Simulation summary

Crystal; Space group; Case; Method; Remark; Result; experiment
zirconium niobium phosphide (ZrNbP); I4/mmm; -; optB88-vdW; -; heat of formation -1.02 eV atom⁻¹; -
MoW2H3; Cmcm; -; HSE06 hybrid DFT; -; heat of formation 0.14 eV atom⁻¹; -
ordered Mg0.4Cd0.6S; R3m; (0001) plane strained biaxially by +0.75%; r2SCAN meta-GGA; -; low-frequency dielectric constant 7.9; -
ZnAlAsS; R3m; +3% biaxial strain in (10-10), no Poisson relaxation; DFT (PBEsol); doubtful; low-frequency dielectric constant 11.6; -
Mn-Co-In compound Mn2CoIn; P4mm; -; HSE06 hybrid DFT; "doubtful: it relaxed to a cell whose proportions differ from the given one's by over 8%; without LO-TO splitting"; highest optical phonon frequency at Γ 234 cm^-1; -
Al2B5N6P; R3m; (0001) plane strained biaxially by +1.5%; r2SCAN meta-GGA; -; cell volume per atom 8.2 A^3/atom; -
stannous telluride; P3m1; -; rVV10; -; cell volume per atom 36.8 A^3/atom; SnTe (Fm-3m): volume 31.11 Å³/atom (diffraction)
lithium cadmium aluminum sulfide (LiCd2AlS4); I-42m; -; AM05; -; harmonic mean of the directional hole effective masses 0.530 mₑ; -
SnBr2I2; C2/c; under an applied pressure of 1.5 GPa; revPBE0; -; calculated minimum direct band gap 3.627 eV; -
Ag-Ni-Sn compound Ag2NiSn; P4/mmm; -; MACE-MPA-0 (machine-learned potential); -; lowest zone-center optical phonon frequency (negative if imaginary) 60.09 cm^-1; -
ordered Cd0.5Hg0.25Mg0.25Te; Pmm2; -; GW (G0W0 from PBEsol); -; calculated minimum direct band gap 1.255 eV; -
ordered Ba0.5Sr0.5Ga2S2Se2; C222; under an applied pressure of 4 GPa; HSE06 hybrid DFT; -; "cell parameter along the b axis 10.59 angstrom; cell parameter along the c axis 10.58 angstrom; crystallographic density D_x 4.634 g/cm3"; -